Calculations on Au2In3Zn (space group Pn-3m, cubic) with r2SCAN yield a cell volume per atom of 22.2 Å3/atom.
With rigid-ion Morse (force field), we obtain for MgZrSi2O7 (space group C2) a cell volume per atom of 11.9 Å3/atom.
Calculations on InKSe2 (space group R-3m, rhombohedral) with SevenNet-l3i5 (machine-learned potential) yield a cell volume per atom of 28.2 Å3/atom. As measured, InKSe2 (C2/c) has a volume of 31.17 Å³/atom (diffraction).
With HSE06, we obtain for O6RaSb2 (space group P-31m, trigonal) ((0001) biaxial strain, ε = +3%) a cell volume per atom of 16.9 Å3/atom.